Q: What does HSE06+D3(BJ) give for rhombohedral Ti<sub>3</sub>S<sub>5</sub>Se [R3] (remark: without LO-TO splitting)?
A: The highest phonon wavenumber at q = 0 (without LO–TO splitting) is 407 1/cm.

Task: estimate the PET-OMat-S (machine-learned potential) result for orthorhombic PtRhWV [Pmmm] (remark: without LO-TO splitting).
Answer: highest phonon wavenumber at q = 0 (without LO–TO splitting) 227 1/cm

Task: estimate the SevenNet-0 (machine-learned potential) result for rhombohedral Ga<sub>5</sub>P<sub>3</sub>Sb<sub>2</sub> [R3m] (+0.8% strain applied along the [11-20] axis) (remark: without LO-TO splitting).
Answer: highest phonon wavenumber at q = 0 (without LO–TO splitting) 339 1/cm

Q: What does PET-OMat-S (machine-learned potential) give for trigonal GaIn<sub>2</sub>N<sub>2</sub>As [P3m1] (remark: without LO-TO splitting)?
A: The highest phonon wavenumber at q = 0 (without LO–TO splitting) is 558 1/cm.

Q: What does MACE-MPA-0 (machine-learned potential) give for tetragonal NbHf<sub>3</sub>CN<sub>2</sub> [I4mm] (remark: without LO-TO splitting)?
A: The highest phonon wavenumber at q = 0 (without LO–TO splitting) is 544 1/cm.

Q: What does rVV10 give for trigonal PtZrHfSe<sub>6</sub> [P3m1] (shear strain of +1.12% between the [11-20] and [1-100] directions) (remark: without LO-TO splitting)?
A: The highest phonon wavenumber at q = 0 (without LO–TO splitting) is 246 1/cm.

Task: estimate the HSE06 result for rhombohedral Ti<sub>2</sub>CdC [R3m] (remark: without LO-TO splitting).
Answer: highest phonon wavenumber at q = 0 (without LO–TO splitting) 656 1/cm

Q: What does HSE06+D3(BJ) give for orthorhombic SO<sub>2</sub> [P2<sub>1</sub>2<sub>1</sub>2<sub>1</sub>] (at a pressure of 4 GPa) (remark: without LO-TO splitting)?
A: The highest phonon wavenumber at q = 0 (without LO–TO splitting) is 1381 1/cm.
As measured, SO2 (Aea2) at ambient pressure has a highest zone-centre phonon of 1322 cm⁻¹ (infrared absorption).